First-principles data

## HfNbN$_{2}$ (space group P-3m1), neutral Nb-site vacancy, 32-atom host supercell
vdW-DF2 results
density of electronic states g(E) within roughly 0.4 eV on either side of the Fermi level: 0.296 states/eV per atom

## FeNi (space group P-6m2)
DFT-PBE results
V/N: 11.3 Å³ per atom
experimental value: FeNi (P4/mmm): volume 11.49 Å³/atom (diffraction)

## lanthanum scandate (space group C2/m)
DFT-r2SCAN results
electron effective mass: 1.47 m₀

## α-cristobalite SiO2 (space group P41212), (001) surface, 7.0 Å film
DFT-PBEsol results
ionization energy: 8.10 eV
experimental value: SiO2 (amorphous): ionisation energy 9.4 eV

## Ta$_{2}$CuAl(110) surface (space group Pmmm), slab thickness = 9.3 Å
DFT-PBE results
WF: 4.59 eV

## Zn$_{5}$HgS$_{4}$Se$_{2}$ (space group Cm)
DFT-PBEsol results
harmonic average of the effective mass of holes over crystal directions: 0.262 m₀
alloy formation enthalpy from the Cm parent compounds Hg$_{3}$S$_{2}$Se and Zn$_{3}$S$_{2}$Se: 4.080 meV/atom

## PZT 50/50 (space group Pmm2), N replacing O (next to 2 Zr), doped with 8.33% nitrogen
PBEsol+U results
total spin magnetic moment of the cell: 0.926 Bohr magnetons
maximum local spin moment: 0.490 Bohr magnetons

## B2 ScAg (space group Pm-3m)
AM05 results
density of electronic states g(E) within roughly 0.4 eV on either side of the Fermi level: 0.981 states/eV per atom

## niobium disulfide(100) surface (space group P4$_{2}$/mnm), slab thickness = 6.0 Å
DFT-PBEsol results
calculated electronic band gap: 0.00 eV
experimental value: bulk NbS2 (P63/mmc): band gap 0 eV (a metal, no gap)

## AuIn$_{2}$(100) surface (space group P4/nmm), slab thickness = 5.3 Å
DFT-PBE results
average nearest-neighbor distance: 2.961 Å
z$_{max}$ − z$_{min}$ of the slab's atomic positions: 3.947 Å
minimum distance between any two atoms: 2.825 Å

## Ge2SeTe (space group Pmc21), sheet, 3 layers
DFT (LDA) results
remark: doubtful: the cells may differ in a second way, such as a distortion that only some of them made, so their differences needn't come from the stated change
calculated electronic band gap: 0.31 eV

## WSnS2Te2 (space group Imm2), (110) surface, 10.7 Å film
revPBE results
ionization energy: 4.69 eV

## rhombohedral bismuth(0001) surface (space group R-3m), slab thickness = 11.5 Å
DFT (LDA) results
calculated electronic band gap: 0.00 eV
experimental value: bulk Bi (R-3m): smallest direct gap 0.01 eV (0 K, L-point gap of a semimetal, indirect band overlap)

## CdHgTe$_{2}$ (space group P-4m2)
DFT-PBEsol results
V/N: 34.6 Å³ per atom

## Sc3InAlGaN6 (space group Cm)
DFT-r2SCAN results
static dielectric constant κ: 43.1

## GaS, sheet
DFT-r2SCAN results
EA: 3.66 eV